Simulation summary

- ZrAu2 (No. 139): revPBE spin moment of zirconium 0.12 μB
- C15 ZrFe2: r2SCAN+rVV10 spin moment of zirconium 0.71 μB, spin moment of iron 2.48 μB; vs experimental value: ordered moment = 0.32 μB (for Zr, opposite to the moments of iron, at 4.2 K, by polarised neutron diffraction, on a single crystal), ordered moment = 2.11 μB (single crystal, for Fe, 4.2 K, polarized and unpolarized neutron diffraction)